Crystal & Symmetry & Case & measured & Theory & Remark & Formation energy [eV per atom] \\
\hline
Hf1 Si2 Ta1 W2 & No. 42 & - & - & HSE & - & -0.38 \\
Co1 Cu6 Ir1 Ni1 Pt1 & No. 1 & (2+2) SL & - & PET-OMat-S (machine-learned potential) & - & 0.00 \\
BiSbO4 (bismuth antimonate) & No. 88 & - & - & WC & doubtful: it includes the strain energy of another functional's geometry & -1.17 \\
Ag2 Al1 La1 Pb1 & No. 107 & (1+1) SL & - & MS-PBEl & doubtful: it includes the strain energy of another functional's geometry & -0.40 \\
Ge4 Mo1 V1 & No. 65 & (1+1) SL & - & PET-MAD-S 1.6 (machine-learned potential) & - & -0.07 \\
Cu1 V5 & No. 123 & - & - & HSE & - & 0.08 \\
NbMoSe4 & R3m & 1 + 1 superlattice & - & r2SCAN+D3(BJ) & - & -0.86 \\
HfZrAg2Sn4 & P4mm & - & - & PET-OMat-S (machine-learned potential) & - & -0.25 \\
Hf2Rh3 & I4/mmm & - & - & GGA-PBEsol & - & -0.79 \\
ordered Hg0.5Cd0.5Se & No. 122 & - & - & BLYP & - & -0.55 \\
IrGeP & Pmn21 & - & - & mBEEF & - & -0.48 \\
Hg4SrBiAs & R3m & 1 + 1 superlattice & - & r²SCAN & - & -0.21 \\
B4 Mo1 Nb1 & No. 191 & (2+2) SL & - & GGA-PBEsol & - & -0.57 \\
C3 S1 Zr4 & No. 65 & - & - & SevenNet-0 (machine-learned potential) & - & -1.07 \\
Hf1 Ir1 Ti1 & No. 74 & - & - & PET-OMat-S (machine-learned potential) & - & -0.77 \\
Zr8FeNiCo2 & P4212 & 2 + 2 superlattice & - & GGA-PBEsol & - & -0.27 \\
MgHfZr & P2/m & 1 + 1 superlattice & - & r²SCAN & - & 0.04 \\
Ta1 Ti1 W2 & No. 123 & (1+1) SL & - & r²SCAN & - & 0.01 \\
rock-salt vanadium(III) nitride & - & - & formation enthalpy = -218 kJ/mol (face centred cubic) & RPA@r2SCAN & - & -1.05 \\
Ag1 Li1 Mg1 Y1 & No. 25 & (4+4) SL & - & r2SCAN-L & doubtful: it includes the strain energy of another functional's geometry & -0.10 \\
Cr3 Sn1 & No. 223 & - & - & GGA-PBEsol & - & 0.22 \\
AgCO3 & R-3c & - & - & HSE & doubtful: it includes the strain energy of another functional's geometry & -0.74 \\
Mo1 Rh1 Ru1 W1 & No. 123 & (2+2) SL & - & PET-OMat-S (machine-learned potential) & - & -0.06 \\
Ag1 Au2 Mg4 Rh1 & No. 166 & - & - & PET-OMat-S (machine-learned potential) & - & -0.49 \\
Co2 Fe1 Ga1 & No. 225 & - & formation enthalpy = -0.2674 eV/atom (powder, 298 K, high-temperature direct synthesis calorimetry) & r²SCAN & - & -0.27 \\
Rb2InGaAs2H2 & P3m1 & 1 + 1 superlattice & - & DFT-LDA & doubtful: it includes the strain energy of another functional's geometry & -0.38 \\
LaCmBr6 & P-6 & - & - & r²SCAN & doubtful: it includes the strain energy of another functional's geometry & -2.31 \\
Ag1 Al1 Ga1 Hg1 O4 & No. 156 & (1+1) SL & - & rSCAN & doubtful: it includes the strain energy of another functional's geometry & -1.76 \\
Mo1 N2 Nb1 & No. 194 & - & - & RPA@r2SCAN & - & -0.80 \\
Sc4BC & P-4m2 & 2 + 2 superlattice & - & r²SCAN & - & -0.35 \\
Ag1 Au1 Bi2 Cu1 In1 & No. 25 & (1+1) SL & - & SCAN & doubtful: it includes the strain energy of another functional's geometry & 0.02 \\
Fe1 Ir1 La2 Pd2 Sb4 & No. 11 & (2+2) SL & - & optB88-vdW & doubtful: it includes the strain energy of another functional's geometry & -0.60 \\